First-principles data

formula & space group & system & expt. & method & remark & result \\
\hline
Pd$_2$Se$_3$ & R$\bar{3}$m & on the lattice of Pd2Te3 & - & HSE06 & - & DOS near E$_F$ (about ±0.2 eV) 0.535 states/eV per atom \\
Hf3W & Immm & - & - & rev-vdW-DF2 & doubtful: it includes the strain energy of another functional's geometry & formation energy per atom 0.07 eV per atom \\
Sr$_2$RuRhO$_6$ & R$\bar{3}$ & - & - & TPSS & - & net spin moment 0.30 μ_B/atom \\
akimotoite (MgSiO3) & R-3 & +3% biaxial strain in the (11-20) plane, other dimensions held & - & PET-OMAD-S+D3(BJ) (machine-learned potential) & - & energy relative to the unstrained structure 21.80 meV atom⁻¹; avg. in-plane stress (+ = tension) 12.44 GPa \\
FePdS$_2$ & P$\bar{6}$m2 & at 8 GPa & - & r2SCAN & - & calculated electronic band gap 0.00 eV \\
GeSb$_4$Se$_7$ & P$\bar{3}$m1 & +0.5% uniaxial strain along [1-100] & - & r2SCAN+rVV10 & - & energy relative to the unstrained structure 0.148 meV atom⁻¹; tension-positive uniaxial stress 0.379 GPa \\
UAu$_2$ & P6/mmm & - & ordered moment = 1 μB (for U, 2 K, magnetometry and neutron diffraction) & r2SCAN & not the ground state; doubtful: it relaxed to a cell whose proportions differ from the given one's by over 8% & DOS near E$_F$ (about ±0.2 eV) 1.004 states/eV per atom; average Fermi velocity 2.802 10⁵ m/s; electron spin polarization in an energy window around E$_F$ 33.57 %; highest spin moment of any atom 2.228 Bohr magnetons \\
Cu$_2$CdSiTe$_4$ & Ama2 & +6.75% shear strain between [100] and [010] & - & PBEsol+D3(BJ) & - & calculated electronic band gap 0.33 eV \\
chalcopyrite MgSiN$_2$ & I$\bar{4}$2d & +1.2% biaxial strain in the (001) plane & - & LAK & - & conduction-band effective mass 0.44 m_e \\
RuIrCo4 & C2/m & - & - & HSE03 & doubtful: the cells may be in different spin or electronic states, so their differences needn't come from the stated change & DOS near E$_F$ (about ±0.2 eV) 0.539 states/eV per atom; electron spin polarization in an energy window around E$_F$ -46.51 %; highest spin moment of any atom 2.233 Bohr magnetons \\
InAlPAs & Pmm2 & +3% uniaxial strain along [001], other dimensions held & - & PET-OMat-S (machine-learned potential) & - & energy relative to the unstrained structure 6.168 meV atom⁻¹; tension-positive uniaxial stress 2.650 GPa \\
CH$_6$BF$_4$N$_3$ & R3m & at 4 GPa & - & HSE06+D3 & - & conduction-band effective mass 1.93 m_e \\